Computed values

| crystal | symmetry | theory | modulus of rigidity [GPa] | Young's modulus (Y) [GPa] | experiment |
|---|---|---|---|---|---|
| anhydrous zinc sulfate (ZnSO₄) | Cmcm | r²SCAN+U | 44 | 112 | - |
| Ca₃Ir₄Si₄ | I4̄3m | r²SCAN | 60 | 158 | - |
| W6Mo | R-3 | r²SCAN | 157 | 403 | - |
| zircon-type yttrium vanadate | - | r²SCAN+U | 53 | 141 | Young's modulus 133 GPa |
| Zr3TiO8 | P-43m | r²SCAN | 55 | 152 | - |
| MgS₄Zn₃ | P4̄3m | r²SCAN | 30 | 80 | - |
| MoNb | Cmmm | r²SCAN | 72 | 194 | - |
| S₂Sb₃Te | P3̄m1 | r²SCAN+rVV10 | 20 | 51 | - |
| HgMg₂Se₅Zn₂ | Cmc2₁ | r²SCAN+rVV10 | 20 | 53 | - |
| AlMoO₇V | Pnma | r²SCAN+U | 41 | 106 | - |
| AuOTi₃ | Pm3̄m | r²SCAN | 83 | 215 | - |
| BiPd | P2₁/c | r²SCAN | 24 | 67 | - |
| CoIn₄ | P4/mmm | r²SCAN+rVV10 | 14 | 40 | - |
| Hg₅Se | C2/m | r²SCAN+rVV10 | 7 | 20 | - |
| lambda-manganese(IV) oxide | - | r²SCAN+U | 76 | 185 | - |
| příbramite (copper antimony diselenide) | Pnma | r²SCAN+rVV10 | 25 | 63 | Young's modulus 53 GPa |
| BrMo₃S₃ | R3̄ | r²SCAN+rVV10 | 28 | 72 | - |
| Cs₂Ga₆Ge₃Te₁₄ | P3̄m1 | r²SCAN+rVV10 | 13 | 34 | - |
| CrB-type PdZr | - | r²SCAN | 37 | 101 | - |
| PdTi₂V | Fm3̄m | r²SCAN | 53 | 141 | - |
| AcHg₂O | P2₁/m | r²SCAN | 14 | 39 | - |
| Ag₄Mg₂Sr | I4/mmm | r²SCAN | 22 | 59 | - |
| AlInSb₂ | P4̄m2 | r²SCAN+rVV10 | 27 | 68 | - |
| As₂CrV | Pmc2₁ | r²SCAN | 77 | 181 | - |